Calculated properties

[MACE-MPA-0 (machine-learned potential)] NaYIr5Ag5 (Cmm2), 3 GPa: V/N = 18.7 A^3/atom
[MACE-MPA-0 (machine-learned potential)] CoAl2 (Cmcm) (remark: doubtful: it relaxed to a cell whose proportions differ from the given one's by over 8%): V/N = 12.7 A^3/atom
[PET-MAD-S 1.6 (machine-learned potential)] HfZrTaSe6, atomically thin sheet, -0.75% in-plane biaxial strain: energy difference ΔE with respect to the unstrained lattice = 1.285 meV atom⁻¹, average in-plane stress (tensile positive) = -0.706 N/m
[GGA-PBEsol] La2IrAuSi2 (Imm2), [100] axis strained uniaxially by +3%: near-Fermi-level density of states (DOS, window half-width ≈ 0.2 eV) = 0.665 states/eV per atom, energy difference ΔE with respect to the unstrained lattice = 6.111 meV atom⁻¹, σ (uniaxial, tension positive) = 3.067 GPa
[PET-OMat-S (machine-learned potential)] BaMg2Pb2 (P4/nmm), -0.75% isotropic strain within the (001) plane: V/N = 31.1 A^3/atom; vs lab value: unstrained BaMg2Pb2 (P4/nmm): volume 30.27 Å³/atom (diffraction)
[GGA-PBE] Y2ScAsN4 (Pmm2): lattice constant a = 3.923 Å, cell length b = 4.760 Å, c-axis length = 6.686 Å, density ρ = 4.704 g/cm³, average nearest-neighbor distance = 2.211 Å, minimum first-shell distance around N = 2.169 Å
[r²SCAN] RbAu3Se2 (P-3m1) (remark: without LO-TO splitting): maximum zone-center phonon frequency (no LO-TO splitting) = 242 cm-1
[PBE+D3] Li3Mg (Fm-3m) (remark: doubtful; without LO-TO splitting): maximum zone-center phonon frequency (no LO-TO splitting) = 349 cm-1
[MACE-MPA-0 (machine-learned potential)] PbMg5S2Se4 (Cm) (remark: without LO-TO splitting): maximum zone-center phonon frequency (no LO-TO splitting) = 326 cm-1
[GGA-PBE] wurtzite InAs (P63mc), +1.5% biaxial strain in the (0001) plane: V/N = 30.1 A^3/atom; vs lab value: unstrained InAs (F-43m): volume 27.79 Å³/atom (diffraction)
[GGA-PBEsol] thallium indium sulfide-II: lattice constant a = 3.838 Å, c-axis length = 21.92 Å, density ρ = 6.829 g/cm³, average nearest-neighbor distance = 2.764 Å, minimum first-shell distance around S = 2.641 Å, first-shell S bond distance (max.) = 2.641 Å; vs lab value: a = 3.819, c = 22.227 Å (diffraction)
[GGA-PBEsol] GaSnSbS4, atomically thin sheet: hole effective mass (harmonic mean over directions) = 0.292 m_e
[PET-MAD-S 1.6 (machine-learned potential)] Zr3Si3N8 (R3): minimum optical phonon frequency ω_min at the Γ point (imaginary modes negative) = 110.5 cm-1
[HSEsol] SnPtS4, sheet: conduction band minimum below the vacuum level = 4.62 eV
[GGA-PBE] Ru4Ge3C (R3), +1.5% strain along [0001], no Poisson relaxation: energy difference ΔE with respect to the unstrained lattice = 2.920 meV atom⁻¹, σ (uniaxial, tension positive) = 4.546 GPa
[GFN1-xTB (tight binding)] SnGeSi4 (Cm), [100] axis strained uniaxially by +2.4%: energy difference ΔE with respect to the unstrained lattice = 5.015 meV atom⁻¹, σ (uniaxial, tension positive) = 2.589 GPa